DFT results

PET-OMat-S (machine-learned potential) gives InSn (P4/mmm) (1 + 1 superlattice) an incompressibility of 42 GPa. SevenNet-l3i5 (machine-learned potential) gives ordered CeSeBr₀.₅Cl₀.₅ (P4̄m2, #115) (m/n superlattice, m = 1, n = 1) an incompressibility of 56 GPa. DFT-PBEsol gives Au₂InSn (P6̄m2, #187) (m/n superlattice, m = 1, n = 1) an incompressibility of 92 GPa. DFT-PBEsol gives ordered AlAs₀.₅P₀.₅ (P6̄m2, #187) (m/n superlattice, m = 3, n = 3) an incompressibility of 100 GPa. MACE-MPA-0 (machine-learned potential) gives Pd₂NiPtSi₂ (P4̄m2, #115) (m/n superlattice, m = 1, n = 1) an incompressibility of 181 GPa. PET-OMat-S (machine-learned potential) gives ordered Hf₃Sn₀.₅Ge₀.₅N (C2/m, #12) (m/n superlattice, m = 2, n = 2) an incompressibility of 151 GPa. HSE12 predicts that ScAgCuGa (F-43m) has an incompressibility of 103 GPa. PET-MAD-S 1.6 (machine-learned potential) gives ZnSnGePBi (P1, #1) an incompressibility of 50 GPa. PET-OMat-S (machine-learned potential) gives Sb₃Te₂ (R3̄m, #166) (remark: doubtful: it relaxed to a cell whose proportions differ from the given one's by over 8%) an incompressibility of 38 GPa. PET-OMAD-S (machine-learned potential) predicts that CuIrAl₄ (Pmmn, #59) (m/n superlattice, m = 2, n = 2) has an incompressibility of 106 GPa. Experimentally, SnO2 (P42/mnm) has a bulk modulus of 203 GPa (polycrystal, ultrasonic). rigid-ion Morse (force field) gives rutile SnO₂ an incompressibility of 214 GPa. EAM (force field) gives CoNi3Al2 (Cm) (remark: doubtful: it relaxed to a cell whose proportions differ from the given one's by over 8%) an incompressibility of 83 GPa.